First-principles data

We ran r2SCAN meta-GGA on the (11-1) Na8CaZnW2N8 surface (space group No. 5) (remark: may be polar) and found that its E_surf is 0.66 J/m².
We ran r2SCAN+rVV10 on the (100) CuIrTe2 surface (space group No. 58) and found that its WF is 5.04 eV.
When Nb2Cr3Ni7P11S2 (space group No. 156) is calculated with r2SCAN meta-GGA, the calculated Eg is 0.00 eV.
When the (0001) ordered Rb0.5K0.5TaTeO6 surface (space group No. 149) is calculated with r2SCAN meta-GGA, the E_surf is 0.32 J/m².
We ran r2SCAN+U on Ba2Cu3O5 (space group No. 65) and found that its B0 is 105 GPa.
When Sc8ThGe2S8 (space group No. 10) is calculated with r2SCAN meta-GGA, the E_f is -1.90 eV per atom.
When MgHfZr4N6 (space group No. 166) is calculated with r2SCAN meta-GGA, the mass per unit volume is 7.65 g/cm^3, the energy above the lowest-energy combination of other phases is 15 meV atom⁻¹, the cohesive energy is 6.81 eV per atom and the N(EF) is 0.09 per eV per atom.
We ran r2SCAN meta-GGA on ThMo2O8 (space group No. 19) and found that its V/N is 16.8 Å³/atom. Experiment gives ThMo2O8 (Pbca) a volume of 16.53 Å³/atom (diffraction).
We ran r2SCAN meta-GGA on SrPa2O6 (space group P-31m) and found that its magnetization M is 0.00 μB/atom.
We ran r2SCAN meta-GGA on the (10-17) surface of BaThAs2 (space group R-3m) and found that its E_surf is 0.73 J/m².
We ran r2SCAN meta-GGA on orthorhombic Cr2B (spin-unpolarized) and found that its mass per unit volume is 6.88 g/cm^3, its cohesive energy is 4.61 eV per atom and its N(EF) is 0.827 per eV per atom. In the lab, Cr2B (orthorhombic, Fddd) shows a density of 6.53 g/cm³ (calculated from the unit cell).
We ran a hydrogen-like model (on r2SCAN's band mass) on Na replacing Ca (NaCa) in Ba3Ca4H12BrCl (space group No. 107) (remark: a hydrogen-like estimate) and found that its donor energy level below the bottom of the conduction band is 0.10 eV and its depth of the defect's deepest level from the nearer band edge is 0.10 eV.
When InSbO2F4 (space group C2/m) is calculated with r2SCAN+rVV10, the mass per unit volume is 5.10 g/cm^3 and the cohesive energy is 4.01 eV per atom.
We ran r2SCAN meta-GGA on SrPbAlTaO6 (space group F-43m) and found that its mass per unit volume is 8.32 g/cm^3, its energy above the lowest-energy combination of other phases is 23 meV atom⁻¹ and its cohesive energy is 6.22 eV per atom.
We ran r2SCAN+rVV10 on CdInO(OH)2F (space group No. 8) and found that its mass per unit volume is 5.28 g/cm^3, its energy above the lowest-energy combination of other phases is 102 meV atom⁻¹ and its cohesive energy is 3.84 eV per atom.
When VO(AsO4) (space group No. 62) is calculated with r2SCAN+rVV10, the mass per unit volume is 3.90 g/cm^3, the energy above the lowest-energy combination of other phases is 8 meV atom⁻¹ and the cohesive energy is 5.07 eV per atom.
We ran r2SCAN meta-GGA on the (001) surface of Ba2Si5N8 (space group Pmn21) (remark: may be polar) and found that its E_surf is 2.02 J/m².
When Ga3VO7 (space group R3m) is calculated with HSE06 hybrid DFT, the calculated minimum direct band gap is 5.02 eV and the calculated band gap including spin-orbit coupling is 4.99 eV.
We ran HSE06 hybrid DFT on Al5O6(AsO4) (space group No. 31) and found that its calculated minimum direct band gap is 5.75 eV.
We ran r2SCAN meta-GGA on the (301) surface of K2Sn2O3 (space group I213) (remark: may be polar) and found that its E_surf is 0.58 J/m².
When Mg29Hf6BiN4 (space group No. 156) is calculated with r2SCAN meta-GGA, the mass per unit volume is 4.10 g/cm^3, the energy above the lowest-energy combination of other phases is 39 meV atom⁻¹, the cohesive energy is 3.11 eV per atom and the N(EF) is 0.38 per eV per atom.
When Cu(NO3)2 (space group No. 14) is calculated with harmonic phonons (r2SCAN+U+rVV10, with PBEsol+U's Born charges), the r2SCAN+U frequency of the lowest zone-center optical mode (imaginary reported as negative) is 56 cm⁻¹, the highest Γ-point phonon frequency without LO-TO splitting (r2SCAN+U) is 1637 cm⁻¹, the r2SCAN+U frequency of the lowest cell-doubling zone-boundary phonon (imaginary modes listed as negative) is 21 cm⁻¹, the imaginary soft-mode frequency from r2SCAN with a Hubbard U correction (most negative value, 0 if none) is 0 cm⁻¹, the maximum phonon frequency (r2SCAN+U) is 1663 cm⁻¹ and the ⟨ωph⟩ (r2SCAN+U) is 550 cm⁻¹.
When the (1-22) Li2Mg2Hg3Al2S9 surface (space group No. 1) is calculated with r2SCAN+rVV10, the E_surf is 0.64 J/m².
We ran HSE06 hybrid DFT on FeNbO4 (space group No. 109) and found that its largest local moment is 4.04 μ_B, its magnetization is 0.00 T and its FM stabilisation energy against the most favourable competing order is -74 meV per magnetic atom.